Calculated properties

crystal & space group & case & functional & remark & result & experimental value \\
\hline
CaZn3O4 & P3m1 & - & MACE-MPA-0 (machine-learned potential) & without LO-TO splitting & highest zone-center phonon frequency 545 cm⁻¹ & - \\
LaAlSi & I41md & +2% biaxial strain in the (001) plane & PBE & - & lattice constant a 4.411 Å; lattice constant c 14.53 Å; density 4.559 g/cm³; mean distance to the nearest neighbour 2.714 Å; shortest distance from Al to its first shell of neighbours 2.445 Å; longest distance from Al to its first shell of neighbours 2.504 Å & unstrained LaAlSi (body-centered tetragonal, LaPtGe-type, I41md): a = 4.308, c = 14.662 Å (powder x-ray diffraction) \\
tetragonal ZrO2 & - & (110)-plane biaxial strain: -2% & PBEsol & without LO-TO splitting & highest zone-center phonon frequency 675 cm⁻¹ & unstrained ZrO2 (tetragonal, P42/nmc): highest zone-centre phonon = 648 cm⁻¹ (powder, Raman spectroscopy) \\
C15 MgZn2 & - & - & PBE & without LO-TO splitting & highest zone-center phonon frequency 265 cm⁻¹ & - \\